Relaxed structures from a DFT study of Ir on Te's site in TeO2 (P41212)

They can include metastable forms and reference structures, such as a clean host or a free molecule. Learned potentials proposed many of the starting structures, and made any amorphous part.

A periodic cell (IrO64Te31, charge -5), relaxed in r2SCAN with forces of up to 0.12 eV/Å left:
96
Lattice="0 9.6885 -7.7035 9.6885 0 -7.7035 -9.6885 0 -7.7035" pbc="T T T"
O -1.364 8.967 -20.623
O 1.174 8.03 -19.819
Te -0.069 9.583 -19.42
O -1.716 5.921 -18.662
O 4.04 8.344 -17.928
O -0.736 8.369 -17.855
O -5.529 8.545 -17.794
Te 2.502 7.035 -17.284
Te -2.177 7.175 -17.292
O -3.575 5.439 -16.78
O 1.333 5.36 -16.643
O -1.1 6.577 -15.878
O 3.659 6.634 -15.865
O -1.151 2.06 -15.375
Te -4.681 4.94 -15.385
Te 0.128 4.84 -15.286
O -7.941 8.355 -15.01
O -3.09 8.527 -14.887
O 1.683 8.475 -14.878
O -3.102 3.727 -14.822
O 6.463 8.338 -14.767
O 1.512 3.453 -14.68
O -4.219 6.112 -13.979
O 0.68 6.016 -13.905
O 5.537 6.005 -13.842
Te -2.462 2.534 -13.51
Te 2.282 7.346 -13.499
Te -7.387 7.421 -13.545
Te -2.541 7.359 -13.458
O 0.644 1.055 -13.36
Te 2.115 2.274 -13.291
Te 7.128 7.253 -13.314
O -1.14 8.861 -13.059
O -1.026 3.923 -13.043
O 3.57 4.186 -12.953
O -6.115 9.069 -13.008
O -6.084 4.131 -12.901
O 3.567 9.003 -12.928
O -3.57 3.284 -12.077
O 1.204 7.908 -12.092
O -3.691 8.015 -12.119
O 5.995 3.073 -12.037
O 5.965 7.868 -11.983
O 1.416 3.042 -11.698
Te -0.061 9.634 -11.708
Te 4.649 4.735 -11.577
Te -4.99 9.494 -11.554
Te 4.708 9.599 -11.555
Te -4.876 4.749 -11.524
Te 9.563 4.652 -11.476
Te -0.385 4.965 -11.538
O -1.838 6.107 -11.498
O -6.437 1.295 -11.106
O -1.749 1.329 -11.083
O 3.08 1.145 -11.013
O -6.68 5.889 -10.963
O 3.102 6.074 -10.985
O 4.047 3.583 -10.172
O -0.271 8.49 -10.174
O 9.084 3.447 -10.077
O -5.281 3.657 -10.09
O -0.905 3.828 -10.101
Te 2.421 2.429 -9.809
Te -2.317 2.37 -9.653
Te -7.077 2.264 -9.555
Te 2.547 7.216 -9.556
Te 7.685 1.996 -9.523
O -3.469 0.617 -9.088
O 1.322 0.641 -9.107
O -8.204 0.85 -9.073
O 5.879 0.488 -9.028
O 1.172 5.676 -9.023
O -3.503 5.646 -8.931
Te -2.188 8.188 -8.813
O -1.076 1.83 -8.31
O 3.615 1.888 -8.256
O -5.797 1.795 -8.242
O 3.714 6.578 -8.232
Te 0.094 0.187 -7.782
O -1.09 6.897 -7.835
Te -4.649 0.117 -7.71
Te 4.58 0.314 -7.685
Te -4.644 4.961 -7.698
Te 0.028 5.176 -7.617
O -3.093 3.647 -7.139
O 1.654 3.775 -7.148
O 0.65 1.262 -6.337
O 5.37 1.277 -6.298
O -4.12 1.203 -6.238
O 0.689 6.045 -6.082
Te 2.285 2.66 -5.785
Te -2.58 2.501 -5.722
O -1.25 4.153 -5.182
O 1.142 3.068 -4.347
O -1.743 1.073 -3.683
Ir -0.478 0.285 -0.994

A periodic cell (IrO64Te31, charge -4, atomic moments summing to 0.9 μB), relaxed in r2SCAN with forces of up to 0.16 eV/Å left:
96
Lattice="0 9.6885 -7.7035 9.6885 0 -7.7035 -9.6885 0 -7.7035" pbc="T T T"
O -1.363 8.99 -20.625
O 1.114 7.953 -19.837
Te -0.147 9.538 -19.317
Te 4.666 9.562 -19.259
O -1.717 5.954 -18.724
O -0.741 8.396 -17.87
O 4.152 8.414 -17.856
Te -2.281 7.145 -17.368
Te 2.526 7.124 -17.33
O -3.557 5.472 -16.797
O 1.232 5.549 -16.78
O -1.18 6.634 -15.928
O 3.665 6.585 -15.929
O -1.191 1.771 -15.846
Te -4.707 4.981 -15.407
Te 0.089 5.012 -15.367
O -7.918 8.493 -14.968
O -3.055 8.504 -14.885
O 1.743 8.526 -14.877
O -3.124 3.688 -14.845
O 6.525 8.535 -14.843
O 1.649 3.877 -14.704
O -4.216 6.126 -14.013
O 5.522 6.099 -14.029
O 0.548 6.209 -13.976
Te 1.987 2.314 -13.639
Te -7.422 7.417 -13.553
O 0.332 1.312 -13.454
Te -2.554 2.534 -13.467
Te 2.269 7.375 -13.474
Te 7.116 7.384 -13.46
Te -2.545 7.405 -13.443
O -1.206 4.088 -12.987
O 3.708 4.199 -13.038
O 3.623 8.924 -13.01
O -6.15 9.055 -12.971
O -6.136 4.133 -12.924
O -1.296 8.946 -12.94
O 6.027 3.035 -12.056
O -3.738 7.969 -12.09
O -3.662 3.124 -12.047
O 6.012 7.8 -12.021
O 1.217 7.944 -12.033
O 1.23 3.249 -11.917
Te -0.083 4.638 -11.554
Te 4.72 4.7 -11.604
Te 4.639 9.605 -11.556
Te -4.989 4.719 -11.506
Te -0.151 9.54 -11.495
O -6.438 1.232 -11.193
O -1.742 1.22 -11.077
O -6.651 6.032 -11.055
O -1.888 6.014 -11.09
O 3.127 6.03 -11.062
O 3.057 1.117 -11.024
O 4.133 3.556 -10.183
O -0.699 8.327 -10.184
O 9.055 3.542 -10.137
O -0.765 3.626 -10.098
O -5.492 3.712 -10.07
O 4.088 8.486 -10.12
Te 2.571 2.312 -9.652
Te -2.312 2.269 -9.633
Te 7.419 2.267 -9.556
Te -2.304 7.116 -9.648
Te 2.537 7.135 -9.642
Te -7.372 1.985 -9.471
O -3.474 0.546 -9.132
O 1.269 0.657 -9.097
O 6.091 0.663 -9.087
O 1.275 5.447 -9.134
O -3.586 5.52 -9.08
O -5.807 1.647 -8.408
O -1.151 6.523 -8.267
O 3.693 6.567 -8.264
O -1.158 1.744 -8.233
O 3.691 1.761 -8.238
Te -4.675 0.087 -7.744
Te 0.138 0.136 -7.703
Te 4.965 0.119 -7.68
Ir -8.873 0.813 -7.703
Te -4.741 4.947 -7.704
Te 0.12 4.963 -7.727
O -3.104 3.661 -7.181
O 1.76 3.687 -7.169
O -4.138 1.228 -6.329
O 0.658 1.265 -6.307
O 5.448 1.271 -6.271
O 0.664 6.087 -6.318
Te -2.565 2.524 -5.778
Te 2.311 2.569 -5.753
O -1.278 4.152 -5.251
O 1.114 3.054 -4.383
Te -0.126 4.666 -3.851
O -1.732 1.117 -3.273
O 1.316 0.33 -1.952

A periodic cell (IrO64Te31, charge +1, atomic moments summing to 1.8 μB), relaxed in r2SCAN with forces of up to 0.12 eV/Å left:
96
Lattice="0 9.6885 -7.7035 9.6885 0 -7.7035 -9.6885 0 -7.7035" pbc="T T T"
O -1.328 9.02 -20.66
O 1.113 7.962 -19.783
Te -0.197 9.57 -19.262
Te 4.667 9.561 -19.288
O -1.723 5.972 -18.725
O 4.145 8.44 -17.87
O -0.692 8.438 -17.838
Te -2.27 7.118 -17.334
Te 2.562 7.127 -17.34
O -3.58 5.52 -16.825
O 1.295 5.5 -16.81
O -1.142 6.594 -15.913
O 3.701 6.603 -15.935
Ir 0.396 0.399 -15.408
Te -4.704 4.985 -15.411
Te 0.149 5 -15.399
O 1.709 3.641 -14.85
O -3.084 3.68 -14.91
O -3.097 8.544 -14.91
O 1.759 8.536 -14.911
O 6.571 8.517 -14.897
O -8.109 8.614 -14.94
O -4.168 6.108 -13.996
O 0.693 6.118 -13.991
O 5.519 6.111 -13.986
O 0.597 1.21 -13.8
Te -2.568 2.574 -13.475
Te -2.571 7.418 -13.488
Te 2.307 7.41 -13.506
Te 7.135 7.408 -13.486
Te -7.481 7.464 -13.504
Te 2.367 2.661 -13.393
O -6.106 4.203 -12.986
O -1.247 4.161 -12.969
O 3.616 4.192 -12.962
O -1.252 8.999 -12.989
O 3.603 9.009 -12.992
O -6.17 9.054 -12.999
O -3.698 3.133 -12.076
O 1.189 7.929 -12.074
O 5.995 7.898 -12.056
O -3.716 7.967 -12.098
O 6.015 3.089 -12.046
O 1.21 3.166 -12.005
Te -4.972 4.757 -11.602
Te -0.119 9.49 -11.563
Te 4.744 9.523 -11.579
Te -0.167 4.743 -11.54
Te 4.756 4.717 -11.519
O -6.526 1.207 -11.115
O -1.761 1.188 -11.05
O 3.093 1.195 -11.057
O -6.598 6.017 -11.074
O -1.798 5.986 -11.063
O 3.133 5.993 -11.046
O -5.499 3.616 -10.159
O -0.672 8.349 -10.176
O 4.164 8.441 -10.151
O 9.054 3.518 -10.12
O -0.678 3.599 -10.129
O 4.201 3.585 -10.134
Te -7.027 2.369 -9.73
Te 7.463 2.207 -9.614
Te -2.277 2.305 -9.615
Te 2.563 2.293 -9.616
Te -2.283 7.131 -9.635
Te 2.576 7.122 -9.645
O -3.57 0.692 -9.129
O 1.274 0.694 -9.125
O 6.148 0.666 -9.107
O -3.578 5.515 -9.132
O 1.266 5.533 -9.13
O -6.049 1.708 -8.273
O 8.61 1.581 -8.173
O 3.705 1.748 -8.222
O -1.151 1.756 -8.21
O -1.173 6.572 -8.223
O 3.68 6.607 -8.21
Te -4.689 0.147 -7.721
Te 5 0.139 -7.698
Te 0.154 0.152 -7.708
Te -4.685 5.003 -7.706
Te 0.138 5.001 -7.719
O -3.085 3.699 -7.183
O 1.747 3.705 -7.196
O -4.187 1.293 -6.31
O 0.696 1.272 -6.292
O 5.531 1.266 -6.286
O 0.666 6.149 -6.31
Te -2.562 2.561 -5.778
Te 2.292 2.564 -5.801
O -1.25 4.145 -5.248
O 1.194 3.093 -4.361
Te -0.129 4.667 -3.831
O -1.726 1.112 -3.333
O 1.198 0.594 -1.611

A periodic cell (IrO32Te15, charge +1, atomic moments summing to 1.8 μB), relaxed in r2SCAN with forces of up to 0.29 eV/Å left:
48
Lattice="-9.6885 0 0 0 -9.6885 0 -4.8443 -4.8443 7.7035" pbc="T T T"
Te -9.542 -4.707 0.003
O -8.169 -1.153 0.445
O -3.103 -6.017 0.516
O -3.143 -1.182 0.467
O -7.944 -6.012 0.554
O -4.171 -8.428 1.419
O -9.008 -3.581 1.426
O -4.144 -3.571 1.423
O -9.043 -8.471 1.526
Te -2.582 -7.124 1.949
Te -7.476 -2.25 1.895
Te -2.553 -2.268 1.892
Te -7.334 -7.067 1.989
O -10.893 -10.307 2.289
O -6.161 -10.345 2.439
O -10.972 -5.522 2.445
O -6.105 -5.529 2.529
O -8.549 -11.434 3.342
O -3.641 -11.393 3.323
O -8.542 -6.617 3.356
O -3.707 -6.613 3.382
Te -9.841 -9.788 3.776
Te -5.001 -9.844 3.85
Te -9.84 -4.999 3.851
Te -4.943 -4.992 3.929
O -11.455 -8.55 4.328
O -11.442 -3.68 4.342
O -6.537 -8.467 4.386
O -6.59 -3.698 4.354
O -10.359 -10.94 5.192
O -5.511 -10.996 5.266
O -10.37 -6.121 5.263
O -5.452 -6.021 5.442
Te -11.902 -12.173 5.717
Te -7.102 -12.314 5.802
Te -11.969 -7.425 5.759
Te -7.109 -7.392 5.823
O -13.297 -4.197 6.148
O -13.27 -9.018 6.287
O -8.412 -8.981 6.284
O -8.42 -4.168 6.28
O -5.988 -13.008 7.237
O -10.852 -12.79 7.152
O -6.021 -7.987 7.243
O -10.861 -7.946 7.19
Te -9.548 -14.389 7.703
Ir -14.25 -14.254 7.686
Te -9.524 -9.523 7.702

A periodic cell (IrO64Te31, charge +1, atomic moments summing to 1.8 μB), relaxed in r2SCAN with forces of up to 0.15 eV/Å left:
96
Lattice="0 9.6885 -7.7035 9.6885 0 -7.7035 -9.6885 0 -7.7035" pbc="T T T"
O -1.304 9.035 -20.694
O 1.113 7.953 -19.766
Te -0.2 9.575 -19.265
Te 4.666 9.564 -19.296
O -1.732 5.957 -18.721
O -0.735 8.451 -17.859
O 4.117 8.46 -17.874
Te -2.279 7.108 -17.335
Te 2.568 7.138 -17.348
O -3.586 5.496 -16.826
O 1.305 5.491 -16.808
O 3.721 6.617 -15.957
O -1.13 6.596 -15.932
Te -4.716 4.971 -15.41
Te 0.153 5.006 -15.398
O -3.088 3.68 -14.899
O 6.592 8.52 -14.911
O -8.126 8.597 -14.927
O -3.092 8.556 -14.878
O 1.753 8.561 -14.869
O 1.73 3.67 -14.846
O -4.191 6.093 -13.991
O 0.682 6.132 -13.987
O 5.518 6.134 -13.989
O 0.593 1.228 -13.834
Te -2.561 2.587 -13.459
Te -2.582 7.407 -13.473
Te 2.305 7.419 -13.483
Te 7.156 7.423 -13.49
Te -7.488 7.455 -13.492
Te 2.368 2.667 -13.393
O -6.109 4.198 -12.991
O 3.61 9.002 -12.978
O -6.185 9.071 -13
O -1.268 4.185 -12.949
O 3.62 4.179 -12.946
O -1.25 8.948 -12.938
O -3.701 3.132 -12.065
O -3.748 7.95 -12.095
O 6.03 7.928 -12.054
O 6.03 3.087 -12.02
O 1.193 3.154 -12.013
O 1.201 7.93 -12.032
Te -4.98 4.761 -11.61
Te 4.755 9.533 -11.576
Te 4.758 4.712 -11.506
Te -0.157 4.757 -11.538
Te -0.114 9.497 -11.547
O -6.519 1.217 -11.109
O -1.753 1.214 -11.075
O 3.099 1.218 -11.072
O -6.602 6.037 -11.096
O 3.136 5.999 -11.051
O -1.737 6.063 -11.053
O -5.51 3.637 -10.16
O 4.171 8.44 -10.154
O 9.065 3.511 -10.114
O -0.697 3.627 -10.128
O 4.194 3.588 -10.12
O -0.645 8.421 -10.089
Te -7.018 2.37 -9.715
Te 2.586 7.13 -9.65
Te 7.456 2.204 -9.625
Te -2.271 2.312 -9.621
Te 2.567 2.288 -9.612
Te -2.259 7.168 -9.607
O -3.544 0.68 -9.119
O 1.294 0.671 -9.119
O 6.145 0.67 -9.111
O -3.542 5.528 -9.12
O 1.262 5.537 -9.131
O -6.002 1.738 -8.269
O 8.618 1.562 -8.208
O 3.714 1.745 -8.22
O -1.121 1.764 -8.24
O -1.157 6.6 -8.192
O 3.691 6.601 -8.219
Te 5.007 0.141 -7.692
Te -4.679 0.154 -7.715
Te 0.155 0.158 -7.705
Ir -9.298 0.38 -7.72
Te -4.67 5.017 -7.709
Te 0.142 5.005 -7.716
O -3.073 3.715 -7.159
O 1.743 3.708 -7.19
O -4.196 1.303 -6.301
O 0.673 1.29 -6.289
O 5.539 1.256 -6.274
O 0.673 6.134 -6.291
Te -2.553 2.568 -5.763
Te 2.287 2.567 -5.794
O -1.237 4.125 -5.237
O 1.208 3.098 -4.34
Te -0.125 4.668 -3.819
O -1.738 1.12 -3.355
O 1.271 0.585 -1.594

A periodic cell (IrO64Te31, charge -3), relaxed in r2SCAN with forces of up to 0.19 eV/Å left:
96
Lattice="0 9.6885 -7.7035 9.6885 0 -7.7035 -9.6885 0 -7.7035" pbc="T T T"
O -1.391 8.974 -20.603
O 1.134 8.046 -19.87
Te -0.198 9.585 -19.304
Te 4.723 9.595 -19.232
O -1.698 5.998 -18.739
O -0.722 8.424 -17.857
O 4.18 8.45 -17.838
Te -2.272 7.158 -17.36
Te 2.533 7.143 -17.34
O -3.544 5.494 -16.8
O 1.255 5.551 -16.797
O 3.674 6.583 -15.949
O -1.163 6.653 -15.923
O -0.976 1.865 -15.849
Te -4.697 4.991 -15.407
Te 0.097 5.012 -15.401
O -7.808 8.733 -14.98
O -3.033 8.514 -14.924
O 1.753 8.51 -14.901
O 6.523 8.507 -14.854
O -3.11 3.674 -14.85
O 1.581 3.726 -14.786
O -4.201 6.15 -14.026
O 5.487 6.061 -14.02
O 0.616 6.159 -13.995
Te -7.407 7.561 -13.583
O 0.296 1.317 -13.518
Te 1.94 2.358 -13.515
Te -2.522 7.432 -13.473
Te 2.293 7.366 -13.503
Te 7.09 7.374 -13.455
Te -2.576 2.543 -13.439
O -1.224 4.099 -12.975
O 3.66 4.08 -13.015
O -1.266 8.966 -13.01
O 3.585 8.957 -13.006
O -6.082 9.098 -12.953
O -6.137 4.16 -12.934
O 1.208 7.896 -12.063
O -3.681 8.002 -12.087
O 6.063 3.04 -12.042
O -3.683 3.123 -12.026
O 5.951 7.815 -12.042
O 1.212 3.226 -11.932
Te 4.71 4.662 -11.627
Te 4.632 9.581 -11.555
Te -5.021 4.72 -11.483
Te -0.157 4.685 -11.527
Te -0.102 9.497 -11.546
O -6.493 1.191 -11.128
O -1.804 1.201 -11.064
O -1.89 5.919 -11.072
O 3.122 6.002 -11.097
O -6.646 6.088 -11.096
O 3.094 1.166 -11.041
O -0.74 8.261 -10.301
O 4.171 3.571 -10.155
O 9.084 3.603 -10.156
O -0.747 3.589 -10.108
O -5.57 3.711 -10.069
O 4.087 8.452 -10.134
Te -2.308 7.1 -9.666
Te 2.539 7.103 -9.68
Te -2.343 2.274 -9.617
Te 2.595 2.324 -9.637
Te -7.446 1.859 -9.478
Te 7.544 2.276 -9.543
O 1.266 5.429 -9.178
O -3.544 0.603 -9.13
O 1.285 0.681 -9.111
O -3.594 5.497 -9.089
O 6.195 0.693 -9.018
O -5.951 1.568 -8.325
O -1.151 6.542 -8.291
O 3.665 6.564 -8.269
O -1.187 1.736 -8.228
O 3.718 1.766 -8.233
Te -4.688 0.085 -7.715
Te 0.15 0.149 -7.717
Te 4.997 0.137 -7.678
Ir -9.038 0.65 -7.73
Te -4.756 4.933 -7.725
Te 0.145 4.994 -7.728
O -3.108 3.652 -7.19
O 1.767 3.723 -7.165
O 0.702 6.206 -6.403
O -4.128 1.235 -6.319
O 0.678 1.287 -6.332
O 5.456 1.264 -6.24
Te -2.549 2.53 -5.788
Te 2.317 2.601 -5.753
O -1.253 4.183 -5.278
O 1.127 3.081 -4.377
Te -0.101 4.71 -3.885
O -1.653 1.128 -3.251
O 1.228 0.199 -1.978

A periodic cell (IrO32Te15, charge -3), relaxed in r2SCAN with forces of up to 0.22 eV/Å left:
48
Lattice="-9.6885 0 0 0 -9.6885 0 -4.8443 -4.8443 7.7035" pbc="T T T"
Te -4.706 -9.572 0.014
Te -9.546 -4.771 0.059
Te -4.67 -4.692 0.102
O -3.241 -1.296 0.348
O -8.042 -1.227 0.358
O -3.061 -6.083 0.539
O -7.953 -6.002 0.575
O -0.929 -10.292 1.39
O -4.054 -8.516 1.44
O -9.014 -8.432 1.393
O -8.995 -3.652 1.472
O -4.14 -3.645 1.513
Te -7.47 -2.226 1.848
Te -7.563 -7.34 1.915
Te -2.23 -1.969 1.865
Te -2.494 -7.139 1.988
O -6.203 -10.25 2.475
O -10.931 -5.489 2.452
O -6.11 -5.668 2.797
O -3.621 -11.159 3.161
O -8.656 -6.732 3.341
O -8.527 -11.585 3.365
O -3.603 -6.608 3.408
Te -4.939 -9.78 3.816
Te -10.032 -10.134 3.854
Te -9.758 -5.034 3.874
Te -4.93 -4.913 3.998
O -11.563 -8.611 4.421
O -6.576 -3.676 4.408
O -11.206 -3.615 4.375
O -6.506 -8.437 4.521
O -5.434 -10.969 5.203
O -10.38 -6.138 5.27
O -10.078 -10.983 5.603
O -5.337 -5.886 5.655
Te -11.91 -12.278 5.811
Te -7.093 -12.234 5.823
Te -12.014 -7.431 5.8
Te -7.123 -7.385 5.929
O -13.218 -3.996 6.015
O -8.518 -4.092 6.267
O -13.304 -9.01 6.357
O -8.348 -8.921 6.427
O -6.037 -12.877 7.216
O -10.867 -7.984 7.194
O -5.989 -7.944 7.331
O -10.95 -12.871 7.353
Ir -14.382 -14.411 7.518

A periodic cell (IrO64Te31, atomic moments summing to 0.9 μB), relaxed in r2SCAN:
96
Lattice="0 9.6885 -7.7035 9.6885 0 -7.7035 -9.6885 0 -7.7035" pbc="T T T"
O -1.256 9.063 -20.862
O 1.082 7.946 -19.825
Te -0.171 9.57 -19.385
O -1.752 5.963 -18.74
O -0.763 8.453 -17.981
O 4.099 8.434 -17.873
Te -2.268 7.125 -17.35
Te 2.552 7.111 -17.338
O -3.543 5.503 -16.803
O 1.299 5.475 -16.8
O -1.087 6.647 -15.962
O 3.704 6.601 -15.938
Te -4.698 4.979 -15.423
Te 0.133 4.984 -15.408
Te 5 4.999 -15.397
O -8.247 8.377 -15.046
O 6.565 8.46 -14.962
O -3.097 3.644 -14.914
O 1.655 3.6 -14.937
O 1.705 8.511 -14.832
O -3.058 8.564 -14.813
O 0.683 1.147 -13.969
O -4.172 6.081 -13.994
O 0.683 6.067 -13.961
O 5.519 6.114 -13.98
Te -7.528 7.428 -13.569
Te 2.163 2.428 -13.545
Te -2.567 2.562 -13.467
Te 7.147 7.414 -13.504
Te -2.581 7.39 -13.412
Te 2.261 7.395 -13.424
O -6.155 4.17 -12.972
O 3.569 4.151 -12.99
O -6.195 9.045 -13.035
O 3.569 9.003 -12.964
O -1.349 4.219 -12.916
O -1.286 8.887 -12.714
O 1.069 3.022 -12.112
O -3.749 3.089 -12.098
O -3.796 7.881 -12.064
O 6.047 7.99 -12.085
O 6.001 3.049 -12.044
O 1.169 7.906 -11.959
Te -5.008 4.72 -11.59
Te -0.116 4.673 -11.567
Te 4.677 4.666 -11.589
Te -5.053 9.528 -11.608
Te 4.712 9.552 -11.57
Te 9.531 4.665 -11.523
Te -0.091 9.561 -11.419
O 3.064 1.147 -11.073
O -6.551 1.221 -11.086
O -1.778 1.199 -11.131
O -6.619 6.008 -11.074
O 3.088 5.972 -11.032
O -1.581 6.15 -10.965
O 4.159 8.429 -10.164
O 4.15 3.546 -10.149
O 9.022 3.534 -10.095
O -5.493 3.621 -10.131
O -0.701 3.594 -10.138
O -0.536 8.64 -9.765
Te -7.084 2.325 -9.651
Te -2.277 2.27 -9.658
Te 7.416 2.215 -9.59
Te 2.573 2.268 -9.642
Te 2.56 7.117 -9.634
Te -2.253 7.144 -9.518
O -3.539 0.64 -9.124
O 1.303 0.621 -9.101
O 6.104 0.635 -9.14
O 1.246 5.524 -9.09
O -3.539 5.566 -9.1
O -1.128 1.734 -8.27
O 8.564 1.606 -8.188
O -5.997 1.715 -8.241
O 3.709 1.735 -8.232
O 3.701 6.593 -8.224
O -1.176 6.562 -8.093
Ir -9.494 0.159 -7.904
Te -4.669 0.124 -7.709
Te 0.145 0.133 -7.711
Te 4.972 0.121 -7.719
Te 0.136 4.936 -7.689
O -3.093 3.695 -7.178
O 1.742 3.651 -7.211
O 5.548 1.21 -6.298
O -4.188 1.279 -6.308
O 0.643 1.266 -6.291
O 0.666 6.003 -6.22
Te -2.573 2.549 -5.77
Te 2.263 2.538 -5.778
O -1.282 4.128 -5.232
O 1.144 3.067 -4.36
O -1.72 1.143 -3.321
O 1.328 0.647 -1.605

A periodic cell (IrO64Te31, charge -5), relaxed in r2SCAN:
96
Lattice="0 9.6885 -7.7035 9.6885 0 -7.7035 -9.6885 0 -7.7035" pbc="T T T"
O -1.109 9.205 -21.568
O 1.104 7.771 -19.734
Te -0.439 9.216 -19.323
Te 4.658 9.604 -19.309
O -1.589 5.969 -18.588
O 4.162 8.437 -17.901
O -0.464 8.374 -17.442
Te -2.121 7.2 -17.256
Te 2.561 7.162 -17.334
O -3.567 5.589 -16.818
O 1.208 5.557 -16.818
O 3.639 6.638 -15.892
O -6.005 6.655 -15.914
O -1.232 6.544 -15.721
Te 0.181 4.924 -15.37
Te -4.658 5.036 -15.414
O 6.443 8.402 -15.134
O -3.148 8.464 -15.109
O -3.044 3.69 -14.912
O 1.733 3.66 -14.929
O -8.096 8.459 -14.923
O 1.715 8.495 -14.857
O 0.751 6.035 -13.97
O -4.103 6.128 -14.012
O 5.605 6.061 -13.979
O 0.627 1.361 -13.899
Te -2.497 7.577 -13.572
Te 7.338 7.671 -13.582
Te 2.144 2.407 -13.512
Te -2.474 2.586 -13.494
Te -7.484 7.408 -13.511
Te 2.308 7.391 -13.45
O -1.318 9.233 -13.382
O -6.08 4.222 -12.952
O 3.584 4.26 -12.958
O -6.244 9.086 -12.96
O 3.515 9.079 -12.974
O -1.239 4.228 -12.904
O 6.038 8.25 -12.306
O -3.729 8.111 -12.243
O -3.658 3.115 -12.137
O 5.994 3.114 -12.117
O 1.137 7.802 -12.053
O 1.207 3.105 -12.028
Te 4.729 4.753 -11.608
Te 4.699 9.654 -11.614
Te -4.945 4.737 -11.517
Te -0.043 4.708 -11.506
Te -0.473 9.265 -11.5
O -1.888 1.148 -11.071
O -6.588 1.219 -11.096
O 3.104 1.208 -11.018
O -6.577 6.008 -11.008
O 3.113 6.045 -10.987
O -1.444 6.048 -10.818
O 9.078 3.458 -10.165
O -5.441 3.597 -10.165
O 4.212 3.62 -10.171
O 4.22 8.462 -10.213
O -0.616 3.527 -10.143
Te -2.303 2.316 -9.671
Te -7.287 2.147 -9.607
Te 7.404 2.213 -9.613
Te 2.581 2.34 -9.614
Te 2.578 7.222 -9.626
Te -2.033 7.34 -9.535
O -0.51 8.6 -9.263
O -8.322 0.624 -9.22
O 6.021 0.663 -9.203
O -3.655 0.756 -9.153
O 1.385 0.747 -9.056
O -3.625 5.606 -9.138
O 1.199 5.636 -9.079
O -1.197 1.723 -8.265
O 8.462 1.611 -8.203
O -6.029 1.742 -8.195
O 3.745 1.841 -8.211
O -1.282 6.449 -7.992
Te -4.769 0.184 -7.756
Ir -9.587 0.109 -7.712
Te 4.973 0.121 -7.736
Te 0.182 0.187 -7.708
Te -4.665 5.026 -7.707
Te 0.115 4.975 -7.687
O -3.061 3.639 -7.233
O 1.839 3.743 -7.215
O 0.743 1.388 -6.36
O -4.138 1.209 -6.305
O 5.634 1.2 -6.34
O 0.661 6.015 -6.216
Te -2.535 2.564 -5.787
Te 2.335 2.588 -5.804
O -1.266 4.168 -5.221
O 1.199 3.112 -4.404
Te -0.093 4.668 -3.818
O -1.922 1.119 -3.395

A periodic cell (IrO64Te31, charge -5), relaxed in r2SCAN:
96
Lattice="0 9.6885 -7.7035 9.6885 0 -7.7035 -9.6885 0 -7.7035" pbc="T T T"
O -1.375 8.921 -20.515
O 1.154 8.025 -19.867
Te -0.16 9.568 -19.247
O -1.675 5.94 -18.655
O 4.204 8.445 -17.89
O -0.4 3.604 -17.794
O -0.707 8.365 -17.799
Te -2.261 7.154 -17.321
Te 2.568 7.168 -17.319
O -3.601 5.538 -16.78
O 1.258 5.632 -16.722
O 3.721 6.669 -15.956
O -1.211 6.648 -15.842
O -0.838 2.07 -15.519
Te -4.762 5.008 -15.42
Te 0.112 5.004 -15.355
Ir 0.691 0.711 -15.243
O -7.836 8.691 -14.96
O -3.048 8.521 -14.899
O -3.168 3.783 -14.762
O 1.618 3.778 -14.776
O 1.718 8.515 -14.82
O 6.575 8.506 -14.777
O 5.56 6.063 -14.037
O -4.353 6.197 -14.032
O 0.597 6.138 -13.91
Te 1.914 2.292 -13.592
Te -7.403 7.518 -13.584
Te -2.566 2.577 -13.468
Te -2.543 7.357 -13.492
Te 2.273 7.349 -13.411
Te 7.13 7.339 -13.418
O 0.279 1.211 -13.267
O 3.705 4.184 -13.086
O -1.057 8.645 -13.11
O -6.132 4.12 -12.964
O -1.212 4.117 -12.987
O 3.684 8.935 -13.043
O -6.064 9.05 -12.994
O 6.002 3.059 -12.129
O -3.646 8.032 -12.099
O -3.676 3.109 -12.01
O 1.228 3.297 -11.981
O 5.975 7.772 -12.003
O 1.335 7.956 -11.945
Te 4.756 4.652 -11.659
Te -0.116 4.691 -11.555
Te 4.7 9.54 -11.588
Te -4.955 9.598 -11.571
Te -5.028 4.677 -11.503
O -6.464 1.182 -11.192
O 3.035 1.11 -11.073
O -1.793 1.181 -11.078
O -6.642 6.047 -11.054
O -1.92 5.97 -11.095
O 3.121 6.009 -11.098
O -1.024 8.431 -10.275
O 4.132 3.54 -10.244
O 4.093 8.454 -10.157
O -5.611 3.618 -10.125
O -0.758 3.598 -10.145
Te 2.612 2.291 -9.67
Te -2.438 7.064 -9.668
Te 2.503 7.155 -9.742
Te -7.321 1.935 -9.598
Te -2.313 2.275 -9.636
Te 7.896 2.043 -9.504
O 1.208 5.438 -9.203
O -3.546 0.585 -9.128
O -3.634 5.402 -9.129
O 1.361 0.645 -9.009
O 6.311 0.557 -9.014
O -5.95 1.584 -8.322
O -1.135 1.721 -8.3
O 3.806 1.755 -8.318
O -1.205 6.542 -8.321
O 3.593 6.575 -8.299
Te 0.092 5.005 -7.759
Te -4.692 0.048 -7.731
Te 0.181 0.086 -7.667
Te 5.057 0.107 -7.708
Te -4.735 4.863 -7.668
O -3.231 3.642 -7.224
O 1.726 3.69 -7.185
O 0.674 6.204 -6.434
O -4.172 1.199 -6.318
O 0.614 1.272 -6.269
O 5.483 1.266 -6.281
Te -2.562 2.428 -5.783
Te 2.294 2.557 -5.792
O -1.221 4.135 -5.186
O 1.181 3.057 -4.367
O -2.175 0.999 -4.206
Te -0.521 0.03 -3.848
Te -0.061 4.719 -3.846
O 1.331 0.334 -1.766
